compound; space group; case; functional; remark; result; experimental value
post-perovskite CaPtO₃; -; +0.75% [100]/[010] shear strain; DFT (PBEsol); doubtful; hole mass (harmonic mean over directions) 1.986 m_e; -
CoFe3; R-3m; -; LAK; -; net moment 2.4 μB/atom; CoFe3 (phase not stated): saturation moment per atom = 2.5 μB (approximate peak value of Fe-Co alloys near this composition)
C₅₂H₄₆O₄; P1̄, triclinic; 2 GPa; rVV10; -; lowest optical phonon at the zone centre (negative if imaginary) 45.05 cm⁻¹; -
GaAl4AsSb4; Imm2; at 4 GPa; DFT (PBEsol); -; mean electron mass 0.13 m_e; -
α-NiMoO4; C2/m; +1.6% biaxial strain in the (001) plane; DFT (r2SCAN); -; net moment 0.3 μB/atom; -
Sn₃S₄Te₂; P3m1, trigonal; -; r2SCAN+rVV10; doubtful: it includes the strain energy of another functional's geometry; energy of formation -0.1 eV/atom; -
2H-WSe2; P63/mmc; +2.25% shear strain between [11-20] and [1-100]; TASK; -; hole mass (harmonic mean over directions) 0.784 m_e; WSe2 (2H (Bernal-stacked) bilayer, P63/mmc): hole mass = 0.38 m_e (few layers, 2 layers, scanning SET compressibility)
Ga₅NAs₃Sb; R3m, rhombohedral; -; PET-OMat-S (machine-learned potential); -; elastic Debye temperature 202.8 K; -
InAlPAs; P3m1, trigonal; -; DFT (r2SCAN); -; "density 4.240 g/cm³; mean distance to the nearest neighbour 2.438 Å; lattice constant a 4.085 Å; lattice constant c 6.713 Å; mean distance from the As site to its 4 nearest neighbours 2.525 Å"; -
SrMgNiPdSi₂; P2₁/m, monoclinic; -; DFT (r2SCAN); -; "density 5.001 g/cm³; mean distance to the nearest neighbour 2.570 Å; lattice constant a 7.249 Å; lattice constant b 4.191 Å; lattice constant c 7.283 Å; β of the conventional cell 90.10 °"; -
Sr₃In₂O₅Se; P4/mmm, tetragonal; -; DFT (PBEsol); -; "elastic constant C33 93.74 GPa; elastic constant C44 16.11 GPa; Poisson's ratio (Hill average) 0.359; longitudinal speed of sound in a polycrystal 4.582 km/s; transverse speed of sound in a polycrystal 2.150 km/s; elastic Debye temperature 278.8 K"; -
ScPd₂Ga; Cmcm, orthorhombic; -; MACE-MPA-0 (machine-learned potential); -; energy of formation -0.9 eV/atom; -
Li₂YScS₄; P2/m, monoclinic; fixed Li₂YScSe₄ cell; DFT (r2SCAN); -; calculated smallest direct gap 2.410 eV; -
Ga₂AlN₂Sb; P6₃mc, hexagonal; 1.5 GPa; rev-vdW-DF2; -; volume 16 Å³/atom; -
AlGaO₃; C2/c, monoclinic; +0.8% (001) biaxial strain; hybrid DFT (HSE06); -; calculated smallest direct gap 4.989 eV; AlGaO3 (alloy, R-3c): band gap = 6.45 eV (film, XPS energy-loss onset)
Rb₂Na₂AuBr₂Cl; P2/m, monoclinic; -; HSE06+BSE; -; "binding energy of the lowest direct exciton 1.172 eV; energy of the lowest bright exciton 1.839 eV"; -